Computed values

formula; symmetry; case; theory; remark; result; observed
Si₇C; Cm; -; GGA-PBEsol; -; ΔEf 0.20 eV per atom; -
Pb₃Zr₂SnO₉; P3m1; -; GGA-PBEsol; -; "minimum optical phonon frequency ω_min at the Γ point (imaginary modes negative) 15.79 cm⁻¹; ⟨ε∞⟩ 5.952; directionally averaged long-wavelength refractive index 2.440; refractive index difference ne − no -0.043"; -
Mg₅ZnO₆; P3̄m1; under 10 GPa pressure; r²SCAN; -; "a 2.926 Å; lattice constant c 14.33 Å; ρ_calc 4.421 g/cm3; mean nearest-neighbor separation 2.063 Å; d_min(O–first shell) 2.051 Å; longest O bond length in the first coordination shell 2.101 Å"; -
LiCuInAlTe₄; I4̄; +2% uniaxial deformation along [110]; HSEsol; -; calculated direct band gap 2.000 eV; -
RbInC2O6; R-3; -; HSE; -; calculated E_gap 5.31 eV; -
BaPdZn₂; R3̄m; -; OFR2; -; V/N 23.5 Å³/atom; -
Tl₆MoO₁₂; R3̄; -; r²SCAN; -; "ρ_calc 9.728 g/cm3; mean nearest-neighbor separation 2.050 Å; a 9.761 Å; lattice constant c 9.398 Å; mean distance between the molybdenum site and the 6 closest atoms 1.925 Å"; -
GaAlBSb₃; Imm2; -; r²SCAN; doubtful: the gap is so narrow that the bands may be inverted; CBM effective mass 0.07 mₑ; -
LiTlS; P4/nmm; -; rev-vdW-DF2; -; bulk modulus 27 GPa; -
NbW3; Immm; at 8 GPa; BLYP; without LO-TO splitting; highest-frequency Γ mode without LO–TO splitting 251 cm⁻¹; -
AuPt₂; C2/m; using the AuCu₂ cell parameters; GGA-PBEsol; -; maximum phonon frequency at Γ (simulation cell) 269.2 cm⁻¹; -
SnGe; Pmma; under 2 GPa pressure; r²SCAN; -; DOS within ~0.2 eV of EF 0.053 states/eV per atom; -
Hf2Zr2CN3; Pmmm; -; HSE; -; DOS within ~0.2 eV of EF 0.256 states/eV per atom; -
InGa4Al2P7; R3m; -; r²SCAN; -; CBM effective mass 0.36 mₑ; -
Ti₂RuZn; P4/mmm; -1% uniaxial deformation along [001]; GGA-PBEsol; -; "DOS within ~0.2 eV of EF 0.435 states/eV per atom; average electron speed at the Fermi level 3.365 10⁵ m/s; elastic strain energy 0.526 meV atom⁻¹; applied uniaxial stress (σ > 0 for tension) -1.244 GPa"; -
rhombohedral antimony; -; -; PET-OMAD-S (machine-learned potential); without LO-TO splitting; highest-frequency Γ mode without LO–TO splitting 134 cm⁻¹; highest zone-centre phonon 149.2 cm⁻¹ (rhombohedral beta-phase (grey arsenic type), Raman spectroscopy)
TaNb₃Mo₄; Pmm2; -; r²SCAN; -; "ρ_calc 10.28 g/cm3; mean nearest-neighbor separation 2.632 Å; a 5.110 Å; unit cell dimension b 5.125 Å; lattice constant c 5.204 Å; mean distance between the niobium site and the 14 closest atoms 2.992 Å"; -
Cs₂Pb₂I₂Cl₃Br; Amm2; -; BEEF-vdW; -; harmonic mean of the directional hole effective masses 0.287 mₑ; -
Si3Ge2C; Imm2; -; HSE; -; calculated E_gap 0.00 eV; -
ScGeSe₃; Cmc2₁; (010) biaxial strain, ε = +0.5%; rVV10; -; minimum optical phonon frequency ω_min at the Γ point (imaginary modes negative) 29.47 cm⁻¹; -
4H-SiC; P63mc; +1.5% shear strain between [0001] and [1-100]; HSE06+BSE; -; n(589 nm) with excitonic effects 2.660; unstrained SiC (4H, P63mc): refractive index 2.6 (300 K, approximate, below the gap and above infrared absorption bands)
CV₂; P3̄m1; -; GGA-PBEsol; -; minimum optical phonon frequency ω_min at the Γ point (imaginary modes negative) 225.0 cm⁻¹; -
CdHg₃SSeTe₂; Cm; -; PET-MAD-S 1.6 (machine-learned potential); -; bulk modulus 44 GPa; -
Bi₄O₇; P1̄; -; r²SCAN; -; ε(0) 34.9; -
Ru₇Al₂; P3̄m1; using the Fe₇Al₂ cell parameters; r²SCAN; doubtful; minimum optical phonon frequency ω_min at the Γ point (imaginary modes negative) 110.6 cm⁻¹; -
MgZn₃O₄; Cmmm; -2.4% uniaxial deformation along [100]; HSE; -; calculated E_gap 3.17 eV; MgZn3O4 (alloy, P63mc): band gap 3.83 eV (film, optical absorption)
Sn₃Si₆C; Imm2; under 1 GPa pressure; r²SCAN; -; calculated E_gap 0.00 eV; -
Pb₃ZnSTe₃; R3m; -; mBEEF; -; harmonic mean of the directional hole effective masses 0.485 mₑ; -
YRuGe₃; I4mm; -; PET-MAD-S 1.6 (machine-learned potential); -; bulk modulus 100 GPa; -
RbAgC2; P4/mmm; -; GGA-PBEsol; -; ΔEf 0.43 eV per atom; -
CaAg₂SiS₄; I222; -; GGA-PBEsol; doubtful; "⟨ε∞⟩ 7.314; directionally averaged long-wavelength refractive index 2.704"; -
InAsS; P21/m; -; GGA-PBEsol; -; ΔEf -0.34 eV per atom; -